First-principles data

band alignment (HSE06, as a correction to r2SCAN+rVV10) predicts that the CdMg₂Se₃ (010) surface (No. 9) (atoms: as cut, against: GaAs) has a HSE06 conduction band offset relative to GaAs of 0.96 eV, a HSE06 valence band offset (hole barrier) from GaAs of 0.48 eV and a lower of the HSE06 electron and hole injection barriers from GaAs of 0.48 eV. r2SCAN predicts that TiRh₁₅Co₈S₃₂ (No. 160) has a max. atomic moment of 2.12 μB, a magnetization of 0.00 T, an absolute DOS spin polarization at EF of 19 % and an energy of the lowest non-ferromagnetic order relative to the ferromagnetic state of -75 meV per magnetic atom. r2SCAN+rVV10 predicts that MgH₂Se₂O₆ (No. 14) has a D_calc of 3.60 g/cc, an energy relative to competing phases of -2 meV/atom and an E_coh per atom of 4.00 eV atom⁻¹. r2SCAN+rVV10 predicts that epsilon-SnAg₃ has an elongation of the equilibrium crystal shape of 1.05, a flatness of the equilibrium crystal shape of 1.01, a surface area fraction of the dominant form on the equilibrium crystal shape of 24 %, a weighted surface energy of the Wulff shape of 0.988 J/m², a formation energy at a particle size of 5 nm of 0.144 eV atom⁻¹ and a sphericity of the equilibrium crystal shape of 0.94. r2SCAN+rVV10 predicts that InNaGeSe₄ (No. 14) has an average volume per atom of 29.4 Å3/atom. r2SCAN predicts that W₇Ti (No. 123) has a K0 of 291 GPa. r2SCAN predicts that ZrGe2O6 (Pbcn) has a weighted surface energy of the Wulff shape of 1.32 J/m², a surface area fraction of the dominant form on the equilibrium crystal shape of 63 %, a flatness of the equilibrium crystal shape of 1.05, an elongation of the equilibrium crystal shape of 1.02, a sphericity of the equilibrium crystal shape of 0.93 and a formation energy at a particle size of 5 nm of -2.333 eV atom⁻¹. r2SCAN+rVV10, against HSE06's band edges gives a Co_Ag center in HgAg₂SiTe₄ (No. 121) a position of the defect's donor level below E_CBM of 0.22 eV, a depth ΔE of the deepest defect level from the closer of Ec and Ev of 0.22 eV, a defect-related photoluminescence (PL) peak energy of 0.31 eV and a classical carrier capture barrier ΔEb of 0.15 eV. r2SCANh predicts that Zn₇Hg₈CuO₁₆ (No. 2) has a D_calc of 9.46 g/cc and an energy relative to competing phases of 74 meV/atom. r2SCAN gives a dilute Li solute in LiTi7Al24 (P4/mmm) a dopant heat of solution ΔH_sol of -0.07 eV, a dissolution energy per dopant atom at saturation of 0.44 eV and a change in supercell volume induced by a single dopant atom of 1.5 Å^3. the study of adsorption in HSE06 (starting from r2SCAN's structures) gives the AgNa₃O₂ (121) surface (No. 72) an OH adsorption energy (HSE06) of 0.35 eV. r2SCAN gives the SnLa₂Te (105) surface (No. 141) a γ_surf of 0.72 J/m². r2SCAN gives Rh₅Ca₂B₄ (No. 69) an average volume per atom of 13.6 Å3/atom. Experimentally, Rh5Ca2B4 (Fmmm) has a volume of 13.54 Å³/atom (diffraction). r2SCAN predicts that Ta₁₆Sc₁₅SbO₆₄ (No. 5) has a ΔHf of -3.40 eV atom⁻¹. r2SCAN predicts that Ti₂SiAsTe₂ (No. 115) has a D_calc of 5.78 g/cc, an energy relative to competing phases of 64 meV/atom, an E_coh per atom of 4.28 eV atom⁻¹ and a N(EF) of 0.33 per eV per atom. HSEsol gives In₈Ag₈Te₁₅S (No. 5) an average volume per atom of 32.2 Å3/atom.